AuGeP (#160) was studied in WC, where its V/N equals 18.1 Å3/atom.
chalcopyrite MgGeP2 was studied in MS1, where its V/N equals 22.1 Å3/atom.
Within PET-MAD-S 1.6 (machine-learned potential), rock-salt GeC is found to have a V/N of 10.2 Å3/atom.
PbClI (#156) was studied in r2SCAN+rVV10, where its V/N equals 36.1 Å3/atom.
Within r2SCAN+D3(BJ), Ag2GaBSe4 (#82) is found to have a V/N of 21.6 Å3/atom.
KGdPo2 (#194) was studied in r²SCAN, where its V/N equals 39.0 Å3/atom.
Within vdW-DF-cx, NaLiCdO2 (#156) is found to have a V/N of 12.8 Å3/atom.
Ta2AlC MAX phase (-1% (11-20) biaxial strain) was studied in r²SCAN, where its V/N equals 14.1 Å3/atom.
Co4AlIn2Ge (#47) was studied in CHGNet 0.3.0 (machine-learned potential), where its V/N equals 13.6 Å3/atom.
Within rSCAN, AlB2-type ZrB2 is found to have a V/N of 10.2 Å3/atom. Experiment gives it a volume of 10.18 Å³/atom (diffraction).
Sr2Bi2O7 (#74) (under uniaxial strain of -1.6% in the [001] direction) was studied in HSE06, where its V/N equals 14.9 Å3/atom.
GaBr2I (#194) was studied in PBEsol, where its V/N equals 38.7 Å3/atom.
Within HSE06, ZrMo2SiC4 (#156) (+0.5% (10-10) biaxial strain) is found to have a V/N of 12.8 Å3/atom.
Within PET-OMAD-S (machine-learned potential), tetragonal GeP (I4mm) is found to have a V/N of 17.5 Å3/atom. In the lab, GeP (C2/m) shows a volume of 20.75 Å³/atom (90 K, diffraction).
B4NP2Sb (#156) was studied in r²SCAN, where its V/N equals 11.9 Å3/atom.
BTeF (#160) was studied in r2SCAN+D3(BJ), where its V/N equals 19.7 Å3/atom.
Within SCAN+rVV10, SnGe2SeTe2 (P3m1) is found to have a V/N of 26.9 Å3/atom.
CuPb2As3 (Cc) was studied in HSE06, where its V/N equals 27.4 Å3/atom.
ZrNi2Cu3 (#191) was studied in PBEsol, where its V/N equals 12.9 Å3/atom.
3R-Ta2CS2 (R-3m) was studied in vdW-DF3-opt2, where its V/N equals 15.8 Å3/atom.
Within PBEsol, Ca2AgInS4 (#8) is found to have a V/N of 26.3 Å3/atom.
Within PBEsol, wurtzite GaP (+1.5% (10-10) biaxial strain) is found to have a V/N of 20.5 Å3/atom. In the lab, unstrained GaP (F-43m) shows a volume of 20.24 Å³/atom (diffraction).
YAgGe2S4 (#10) was studied in r²SCAN, where its V/N equals 20.7 Å3/atom.
MnNi5 (#65) was studied in SOGGA, where its V/N equals 10.6 Å3/atom.
SrNiF6 (#166) (under an applied pressure of 12 GPa) was studied in r²SCAN, where its V/N equals 10.7 Å3/atom. Experiment gives SrNiF6 (R-3m) at ambient pressure a volume of 12.02 Å³/atom (diffraction).
HfTa2V3C6 (P4/mmm) was studied in HSE06, where its V/N equals 10.2 Å3/atom.
Within r2SCAN+D3(BJ), Ag2HgSiSeTe3 (#8) is found to have a V/N of 29.3 Å3/atom.
Within WC, Hg3ZnS2Te2 (Amm2) is found to have a V/N of 28.2 Å3/atom.
Mg2Y3Ag (P4/mmm) was studied in PET-OMat-S (machine-learned potential), where its V/N equals 26.2 Å3/atom.
Within r²SCAN, BeCa2O3 (#44) is found to have a V/N of 11.5 Å3/atom.
Mo3WN2 (#25) (under uniaxial strain of -1% in the [001] direction) was studied in r²SCAN, where its V/N equals 11.9 Å3/atom.
Within r²SCAN, ScAl3N4 (#38) (under an applied pressure of 2 GPa) is found to have a V/N of 11.3 Å3/atom.